* Pd3Cu3Sn2 [R-3m], at 16 GPa: r2SCAN unit-cell edge length a 4.253 Å, unit-cell parameter c 21.18 Å, volumetric mass density 11.22 g/cm³, mean nearest-neighbour distance 2.569 Å, shortest Pd–X distance (X in the first shell) 2.584 Å, longest Pd–X distance (X = first-shell neighbor) 3.013 Å
* WMo₇N₈ [P3m1, #156], -1.5% (0001) biaxial strain: PET-OMAD-S (machine-learned potential) cell volume per atom 10 Å³ per atom
* lithium hydride (LiH) [Fm3̄m, #225], -2.4% (111) biaxial strain: PBE cell volume per atom 8 Å³ per atom [experiment: unstrained LiH (Fm-3m): volume = 8.16 Å³/atom (diffraction)]
* NaCuGaS₃ [Imm2, #44]: r2SCAN calculated bandgap energy 0.0 eV
* wurtzite ZnS [P63mc], -1% biaxial strain in the (0001) plane: PBE cell volume per atom 20 Å³ per atom [experiment: unstrained ZnS (P63mc): volume = 19.81 Å³/atom (diffraction)]
* VWO4 [Cmmm]: PBEsol (remark: not the ground state) ΔHf -2.2 eV atom⁻¹
* C₅Si [P3m1, #156]: PET-OMat-S (machine-learned potential) cell volume per atom 7 Å³ per atom
* Ba₂LaTaO₆ [C2/m, #12], +1% (001) biaxial strain: PBEsol cell volume per atom 16 Å³ per atom
* AuTlMn₃O₈ [Cm, #8]: PBEsol ΔHf -1.3 eV atom⁻¹
* Li2TaVO6 [R3]: TPSS calculated minimum direct band gap 2.591 eV
* Ca2BiTaO6 [P4/mmm], on the lattice of Sr2BiTaO6: PBE near-Fermi-level density of states (DOS, window half-width ≈ 0.2 eV) 0.090 states/eV per atom
* magnesium telluride (MgTe) [F4̄3m, #216]: AM05 (remark: without LO-TO splitting) top zone-centre optical mode 234 cm⁻¹ [experiment: MgTe (phase not stated): zone-centre TO phonon = 235 cm⁻¹ (300 K, Raman spectroscopy)]